{"formula": "Zn4S3Se", "sg": "P3m1, #156", "case": "[0001] axis strained uniaxially by +1%", "xc": "DFT-LDA", "mean electron effective mass [m_e]": 0.15}
{"formula": "HfC", "sg": "P63/mmc", "case": "started as NiAs type", "xc": "PET-MAD-S 1.6 (machine-learned potential)", "formation energy [eV/atom]": -0.57, "measured": "HfC (Fm-3m): formation enthalpy -208 kJ/mol (298 K)"}
{"formula": "PdNiSi2", "sg": "P4mm", "case": "at 1.5 GPa", "xc": "PET-MAD-S 1.6 (machine-learned potential)", "lowest optical phonon at the zone centre (negative if imaginary) [cm⁻¹]": 141.9}
{"formula": "As", "case": "nanosheet, uniaxial strain ε_yy = +1%, y in-plane and ⊥ shortest lattice vector", "xc": "revTPSS", "ionization energy [eV]": 4.43}
{"formula": "SnGe", "sg": "I-4m2, #119", "case": "[110] axis strained uniaxially by +2.4%", "xc": "PET-OMAD-S (machine-learned potential)", "volume [Å³/atom]": 22.8}
{"formula": "InN", "case": "[0001] axis strained uniaxially by -1.5%", "xc": "GGA-PBEsol", "lattice constant a [Å]": 3.547, "lattice constant c [Å]": 5.621, "density [g/cm³]": 6.986, "mean distance to the nearest neighbour [Å]": 2.150, "shortest distance from N to its first shell of neighbours [Å]": 2.150, "longest distance from N to its first shell of neighbours [Å]": 2.155, "measured": "unstrained InN (hexagonal, P63mc): a = 3.54, c = 5.704 Å; unstrained InN (wurtzite, P63mc): density 6.78 g/cm³"}
{"formula": "Cd2SeTe", "sg": "P3m1, #156", "case": "+2.4% (0001) biaxial strain", "xc": "DFT-LDA", "volume [Å³/atom]": 30.5}
{"formula": "In3P2As", "sg": "C222", "xc": "GGA-PBE", "formation energy [eV/atom]": -0.25}
{"formula": "Bi3SbTe6", "case": "nanosheet", "xc": "PBE0@PBE", "electron affinity [eV]": 3.90}
{"formula": "BaLaZr2O6", "sg": "Fm-3m", "xc": "r²SCAN", "longitudinal speed of sound in a polycrystal [km/s]": 6.225, "transverse speed of sound in a polycrystal [km/s]": 2.999, "elastic Debye temperature [K]": 410.6}
{"formula": "Ba2TiRuO6", "sg": "P4/mmm, #123", "xc": "GGA-PBEsol", "elastic constant C13 [GPa]": 108.5, "elastic constant C33 [GPa]": 326.7, "elastic constant C44 [GPa]": 108.3, "largest spin moment on one atom [μB]": 0.172, "Poisson's ratio (Hill average)": 0.263, "longitudinal speed of sound in a polycrystal [km/s]": 6.814}
{"formula": "Zn2AsF", "sg": "R3m", "xc": "SevenNet-l3i5 (machine-learned potential)", "formation energy [eV/atom]": -0.67}
{"formula": "Ti4GaAl3", "sg": "Pmmm, #47", "case": "+0.5% (010) biaxial strain", "xc": "GGA-PBE", "remark": "doubtful", "energy relative to the unstrained cell [meV/atom]": 0.590}
{"formula": "willemite-II Si3N4", "case": "-1% (111) biaxial strain", "xc": "GFN1-xTB (tight binding)", "remark": "doubtful", "hole mass (harmonic mean over directions) [m_e]": 2.211}
{"formula": "CoSnO3", "sg": "R-3, #148", "xc": "GGA-PBE", "net magnetic moment [μB/atom]": 0.00}
{"formula": "WFe", "sg": "Cmmm, #65", "case": "[001] axis strained uniaxially by +1%", "xc": "revPBE", "density of states within about 0.4 eV of the Fermi level [states/eV per atom]": 0.733, "largest spin moment on one atom [μB]": 2.081}
{"formula": "DyCr2Mn4Ge6", "sg": "Cmm2, #35", "xc": "GGA-PBE", "lattice constant a [Å]": 5.132, "lattice constant b [Å]": 9.021, "lattice constant c [Å]": 8.198}
{"formula": "Fe3Co2Ni2", "sg": "Cm", "case": "+1.5% biaxial strain in the (010) plane", "xc": "EAM (force field)", "energy relative to the unstrained cell [meV/atom]": 4.616, "mean in-plane stress, positive in tension [GPa]": 4.188}
{"formula": "Zr2SnPtTe8", "case": "nanosheet", "xc": "revPBE", "work function [eV]": 4.79}
{"formula": "GaAl2InO6", "sg": "R3, #146", "case": "[1-100]–[0001] shear strain: +1.5%", "xc": "r²SCAN", "mean distance to the nearest neighbour [Å]": 1.918, "shortest distance from Al to its first shell of neighbours [Å]": 1.878, "longest distance from Al to its first shell of neighbours [Å]": 2.020}
{"formula": "κ-Zr9Mo4Co", "xc": "GGA-PBE", "volume [Å³/atom]": 20.1}
{"formula": "Ba2SrPbHf4O12", "sg": "I4/mmm, #139", "case": "uniaxially strained by -2.4% along [100], zero transverse strain", "xc": "r²SCAN", "theoretical band gap [eV]": 4.29}
{"formula": "Ta5Cr5N12", "sg": "P321, #150", "xc": "MACE-MPA-0 (machine-learned potential)", "elastic constant C44 [GPa]": 34.01, "Poisson's ratio (Hill average)": 0.328, "longitudinal speed of sound in a polycrystal [km/s]": 5.132, "transverse speed of sound in a polycrystal [km/s]": 2.594, "elastic Debye temperature [K]": 400.6}
{"formula": "CdHgSSe", "sg": "R3m, #160", "xc": "revPBE+D3(BJ)", "volume [Å³/atom]": 27.1}
{"formula": "Pb9Si", "sg": "R3m, #160", "xc": "PET-OMAD-S (machine-learned potential)", "elastic constant C44 [GPa]": 8.85}
{"formula": "HfZr4C2N3", "sg": "R-3m, #166", "case": "uniaxially strained by +3.6% along [0001], zero transverse strain", "xc": "r2SCAN+rVV10", "density of states within about 0.2 eV of the Fermi level [states/eV per atom]": 0.254}
{"formula": "FePtNi2", "sg": "P4mm, #99", "xc": "MACE-MPA-0 (machine-learned potential)", "formation energy [eV/atom]": -0.08}
{"formula": "Mn6SnGeC2", "sg": "P4/mmm", "case": "-4.5% biaxial strain in the (001) plane", "xc": "GGA-PBE", "density of states within about 0.2 eV of the Fermi level [states/eV per atom]": 0.669, "spin polarisation near the Fermi level [%]": -36.54, "largest spin moment on one atom [μB]": 1.112}
{"formula": "PbCaZrHfO6", "sg": "F-43m", "xc": "GGA-PBE", "remark": "doubtful", "hole mass (harmonic mean over directions) [m_e]": 1.528}
{"formula": "CsInSeTe", "sg": "Fmmm, #69", "xc": "PET-OMAD-S (machine-learned potential)", "lowest optical phonon at the zone centre (negative if imaginary) [cm⁻¹]": 38.70}
{"formula": "BaSr2Ti3O9", "sg": "P-3m1, #164", "case": "+0.5% (0001) biaxial strain", "xc": "r²SCAN", "lattice constant a [Å]": 5.605, "lattice constant c [Å]": 6.805, "density [g/cm³]": 5.383, "mean distance to the nearest neighbour [Å]": 2.133, "shortest distance from O to its first shell of neighbours [Å]": 1.973, "longest distance from O to its first shell of neighbours [Å]": 1.981}
{"formula": "BeGeCTe", "sg": "I212121", "xc": "PET-MAD-S 1.6 (machine-learned potential)", "lowest optical phonon at the zone centre (negative if imaginary) [cm⁻¹]": 108.3}